cinnabar-type HgSe, ε_biax = +4.5% in the (10-10) plane
functional: DFT-PBEsol
volume: 27 Å³ per atom
measured: unstrained HgSe (F-43m): volume = 28.15 Å³/atom (diffraction)

AgCuMn2As2 (space group #115)
functional: SevenNet-l3i5 (machine-learned potential)
volume: 16 Å³ per atom

Ba2Zr2Ni3O8 (space group #139)
functional: DFT-PBEsol
volume: 14 Å³ per atom

ordered Ba0.5Sr0.5ZrO3 (space group #38), ε_biax = +1.6% in the (100) plane
functional: rigid-ion Morse (force field)
remark: doubtful
volume: 15 Å³ per atom

wurtzite InP (space group #186)
functional: DFT-PBE
volume: 26 Å³ per atom
measured: InP (F-43m): volume = 25.41 Å³/atom (diffraction)

ordered Ti0.5Hf0.5 (space group #25), +1% strain applied along the [100] axis
functional: PET-OMat-S (machine-learned potential)
volume: 20 Å³ per atom

NaCl-type GaN
functional: PET-OMAD-S (machine-learned potential)
volume: 9 Å³ per atom
measured: GaN (P63mc): volume = 11.52 Å³/atom (diffraction)

Ru7Rh (space group Amm2)
functional: CHGNet 0.3.0 (machine-learned potential)
volume: 14 Å³ per atom

Pb2SnS4 (space group Ama2)
functional: MACE-MPA-0 (machine-learned potential)
volume: 28 Å³ per atom

CdS (space group P63mc), at 0.5 GPa
functional: RPBE
volume: 27 Å³ per atom
measured: CdS (F-43m) at ambient pressure: volume = 24.81 Å³/atom (diffraction)

CeRu4P12 (space group Im-3), at 2 GPa
functional: DFT-r2SCAN
volume: 15 Å³ per atom

Cs5LiS3 (space group #189), under an applied pressure of 2 GPa
functional: DFT-PBE
volume: 36 Å³ per atom